{"formula": "hexagonal perovskite Ba5Nb4O15", "xc": "optB88-vdW", "computed largest Eg near the Fermi energy [eV]": 2.582, "computed ε(lowest unoccupied) − ε(highest occupied) [eV]": 2.582, "experimental value": "band gap 3.78 eV (powder, diffuse reflectance)"}
{"formula": "rhombohedral Ga3Al4P7 (gallium aluminum phosphide)", "sg": "R3", "xc": "SCAN", "computed largest Eg near the Fermi energy [eV]": 1.931, "computed ε(lowest unoccupied) − ε(highest occupied) [eV]": 1.931}
{"formula": "anticotunnite Li2O", "case": "Au_Li (4-fold site), 1/32 substitution", "xc": "DFT-HSE06", "computed largest Eg near the Fermi energy [eV]": 5.874, "computed ε(lowest unoccupied) − ε(highest occupied) [eV]": 5.874, "experimental value": "undoped Li2O (Fm-3m): band gap 8.0 eV"}
{"formula": "monoclinic Cr2Si2O7", "sg": "C2/m", "case": "Sn_Cr, 1/6 substitution", "xc": "HSE12", "remark": "not the ground state", "computed largest Eg near the Fermi energy [eV]": 1.925, "computed ε(lowest unoccupied) − ε(highest occupied) [eV]": 1.606, "net spin magnetization integrated over the cell [Bohr magnetons]": 14, "maximum local spin moment [Bohr magnetons]": 2.889}
{"formula": "wurtzite InP", "sg": "P6_3mc", "case": "Sb_In, 1/24 substitution", "xc": "DFT-HSE06", "computed largest Eg near the Fermi energy [eV]": 0.633, "computed ε(lowest unoccupied) − ε(highest occupied) [eV]": 0.565, "experimental value": "InP (wurtzite, P63mc): band gap 1.49 eV (nanostructure, 10 K, transient Rayleigh scattering)"}
{"formula": "orthorhombic Cd2SSe", "sg": "Pmmn", "xc": "DFT-HSE06", "computed largest Eg near the Fermi energy [eV]": 0.630, "computed ε(lowest unoccupied) − ε(highest occupied) [eV]": 0.630}
{"formula": "triclinic SbPbF7", "sg": "P-1", "case": "Sn_Pb, 1/4 substitution", "xc": "DFT-HSE06", "computed largest Eg near the Fermi energy [eV]": 4.465, "computed ε(lowest unoccupied) − ε(highest occupied) [eV]": 4.465}
{"formula": "hexagonal SiO2", "sg": "P6_322", "case": "Mg_Si, 25% Mg substitution", "xc": "HSE12s", "computed largest Eg near the Fermi energy [eV]": 5.313, "computed ε(lowest unoccupied) − ε(highest occupied) [eV]": 0.000, "net spin magnetization integrated over the cell [Bohr magnetons]": 2, "maximum local spin moment [Bohr magnetons]": 0.533, "experimental value": "undoped SiO2 (phase not stated): band gap 9.0 eV (indirect)"}
{"formula": "hexagonal FrScSe2 (francium scandium selenide)", "sg": "P6_3/mmc", "case": "Ra_Fr, 1/8 substitution", "xc": "DFT-PBEsol", "computed largest Eg near the Fermi energy [eV]": 1.122, "computed ε(lowest unoccupied) − ε(highest occupied) [eV]": 0.000}
{"formula": "Li6CuB4O10", "sg": "P1", "case": "neutral Li vacancy (site 6 of 6), 42-atom cell", "xc": "DFT-HSE06", "remark": "doubtful", "computed largest Eg near the Fermi energy [eV]": 2.409}
{"formula": "tetragonal LiZn2GaSe4 (lithium zinc gallium selenide)", "sg": "I-42m", "case": "Ga_Li×, calculated in a cell of 40 atoms", "xc": "DFT-HSE06", "computed largest Eg near the Fermi energy [eV]": 1.686, "computed ε(lowest unoccupied) − ε(highest occupied) [eV]": 0.980}
{"formula": "cubic Cu6TaNbSe8 (copper tantalum niobium selenide)", "sg": "F-43m", "case": "As_Se (next to 3 Cu and 1 Nb), 12.5% As substitution", "xc": "optPBE-vdW", "computed largest Eg near the Fermi energy [eV]": 1.300, "computed ε(lowest unoccupied) − ε(highest occupied) [eV]": 0.000}
{"formula": "chalcostibite CuSbS2", "case": "Au_Sb, 1/8 substitution", "xc": "DFT-r2SCAN", "computed largest Eg near the Fermi energy [eV]": 0.654, "computed ε(lowest unoccupied) − ε(highest occupied) [eV]": 0.000, "experimental value": "CuSbS2 (Pnma): optical gap 1.5 eV (surface oxidised to antimony oxide, optical measurements)"}
{"formula": "titanite-type CaGe2O5", "sg": "C2/c", "case": "Sr_Ca, 1/4 substitution", "xc": "DFT-HSE06", "computed largest Eg near the Fermi energy [eV]": 4.561, "computed ε(lowest unoccupied) − ε(highest occupied) [eV]": 4.561}
{"formula": "2H-SnS2", "sg": "P-3m1", "case": "Pd_Sn, 1/9 substitution", "xc": "DD-r2SCANH", "computed largest Eg near the Fermi energy [eV]": 2.224, "computed ε(lowest unoccupied) − ε(highest occupied) [eV]": 2.224, "experimental value": "undoped SnS2 (P-3m1): band gap 2.34 eV (indirect absorption edge at 5-300 K)"}
{"formula": "monoclinic Ge4S2SeTe", "sg": "Cc", "case": "Bi_Te, 1/4 substitution", "xc": "DFT-HSE06", "computed largest Eg near the Fermi energy [eV]": 0.449, "computed ε(lowest unoccupied) − ε(highest occupied) [eV]": 0.000}
{"formula": "Sc2InGaO6", "sg": "R3", "case": "neutral In vacancy, 40-atom cell", "xc": "HSEsol", "computed largest Eg near the Fermi energy [eV]": 2.802, "computed ε(lowest unoccupied) − ε(highest occupied) [eV]": 1.877, "net spin magnetization integrated over the cell [Bohr magnetons]": 3, "maximum local spin moment [Bohr magnetons]": 0.583}
{"formula": "anti-B-sesquioxide-type Mg3N2", "case": "Vac_N× (site 2 of 3), calculated in a cell of 45 atoms", "xc": "RS-DDH", "remark": "doubtful: the run may have ended in a false, metastable or unconverged electronic or spin state", "computed largest Eg near the Fermi energy [eV]": 1.720, "computed ε(lowest unoccupied) − ε(highest occupied) [eV]": 0.000, "net spin magnetization integrated over the cell [Bohr magnetons]": 0.250, "maximum local spin moment [Bohr magnetons]": 0.017, "experimental value": "undoped Mg3N2 (anti-bixbyite, Ia-3): band gap 2.8 eV"}
{"formula": "cubic RhF3 (rhodium fluoride)", "sg": "Fd-3m", "case": "Br_F, 1/24 substitution", "xc": "RS-DDH", "computed largest Eg near the Fermi energy [eV]": 3.921, "computed ε(lowest unoccupied) − ε(highest occupied) [eV]": 3.921}
{"formula": "monoclinic TeBr4", "sg": "C2/c", "case": "Vac_Br× (1-fold site), calculated in a cell of 30 atoms", "xc": "r2SCAN+D3(BJ)", "computed largest Eg near the Fermi energy [eV]": 1.040, "computed ε(lowest unoccupied) − ε(highest occupied) [eV]": 0.886}
{"formula": "monoclinic La2SiO5", "sg": "P2_1/c", "case": "B_Si, 1/4 substitution", "xc": "DFT-r2SCAN", "remark": "doubtful: the cell isn't fully relaxed", "computed largest Eg near the Fermi energy [eV]": 4.042, "computed ε(lowest unoccupied) − ε(highest occupied) [eV]": 0.961, "experimental value": "La2SiO5 (P21/c): optical gap 4.94 eV (undoped, indirect-allowed Tauc plot, diffuse reflectance)"}
{"formula": "C40 CrSi2", "sg": "P6_222", "case": "S_Si, 1/18 substitution", "xc": "r2SCAN+rVV10", "computed largest Eg near the Fermi energy [eV]": 0.339, "experimental value": "undoped CrSi2 (P6222): band gap 0.3 eV (approximate value)"}
{"formula": "orthorhombic Cd6SSe2Te3", "sg": "C222", "xc": "PBE0-1/3", "computed largest Eg near the Fermi energy [eV]": 2.474, "computed ε(lowest unoccupied) − ε(highest occupied) [eV]": 2.474}
{"formula": "tetragonal Cu2HgI4 (copper mercury iodide)", "sg": "P-42m", "case": "Al_Hg, 1/4 substitution", "xc": "DFT (LDA)", "remark": "doubtful", "computed largest Eg near the Fermi energy [eV]": 0.445, "experimental value": "Cu2HgI4 (I-42m): band gap 1.96 eV (film, optical measurement)"}
{"formula": "cubic Cs2RbAsF6", "sg": "Fm-3m", "case": "Pb_As, 1/4 substitution", "xc": "DFT-r2SCAN", "computed largest Eg near the Fermi energy [eV]": 3.609, "computed ε(lowest unoccupied) − ε(highest occupied) [eV]": 0.358}
{"formula": "triclinic In2Ga5P2As5", "sg": "P1", "case": "Al_In (next to 4 As), 1/4 substitution", "xc": "evGW0@PBEsol", "computed largest Eg near the Fermi energy [eV]": 1.454, "computed ε(lowest unoccupied) − ε(highest occupied) [eV]": 1.454}
{"formula": "monoclinic Ag2HgSiSe2Te2", "sg": "C2", "case": "Se_Si×, calculated in a cell of 32 atoms", "xc": "MN12-SX", "computed largest Eg near the Fermi energy [eV]": 0.938, "computed ε(lowest unoccupied) − ε(highest occupied) [eV]": 0.938}
{"formula": "MgSiO3 post-perovskite", "sg": "Cmcm", "case": "Bi substituting for Si, 8.33% Bi", "xc": "DFT-HSE06", "computed largest Eg near the Fermi energy [eV]": 2.784, "computed ε(lowest unoccupied) − ε(highest occupied) [eV]": 1.159, "net spin magnetization integrated over the cell [Bohr magnetons]": 1, "maximum local spin moment [Bohr magnetons]": 0.243, "experimental value": "undoped MgSiO3 (enstatite, Pbca): band gap 8.8 eV (300 K, normal-incidence specular reflectance)"}
{"formula": "monoclinic LiLa2RuO6 (lithium lanthanum ruthenium oxide)", "sg": "C2/m", "xc": "DFT-HSE06", "remark": "not the ground state", "computed largest Eg near the Fermi energy [eV]": 2.250, "computed ε(lowest unoccupied) − ε(highest occupied) [eV]": 2.250, "maximum local spin moment [Bohr magnetons]": 1.835, "experimental value": "LiLa2RuO6 (P21/c): ordered moment 2.2 μB (powder, for Ru, neutron diffraction)"}
{"formula": "orthorhombic Zn4STe3", "sg": "Amm2", "xc": "AM05", "computed largest Eg near the Fermi energy [eV]": 0.496, "computed ε(lowest unoccupied) − ε(highest occupied) [eV]": 0.496}
{"formula": "monoclinic LaVO4", "case": "W_V, 1/4 substitution", "xc": "DFT-HSE06", "computed largest Eg near the Fermi energy [eV]": 2.358, "computed ε(lowest unoccupied) − ε(highest occupied) [eV]": 2.351, "net spin magnetization integrated over the cell [Bohr magnetons]": 1, "maximum local spin moment [Bohr magnetons]": 0.755, "experimental value": "undoped LaVO4 (monoclinic monazite, P21/c): band gap 3.5 eV (powder)"}
{"formula": "monoclinic Cd8S4SeTe3", "sg": "Cm", "case": "Ag_Cd (site 4 of 8), 6.25% Ag substitution", "xc": "BEEF-vdW", "computed largest Eg near the Fermi energy [eV]": 0.343, "computed ε(lowest unoccupied) − ε(highest occupied) [eV]": 0.000}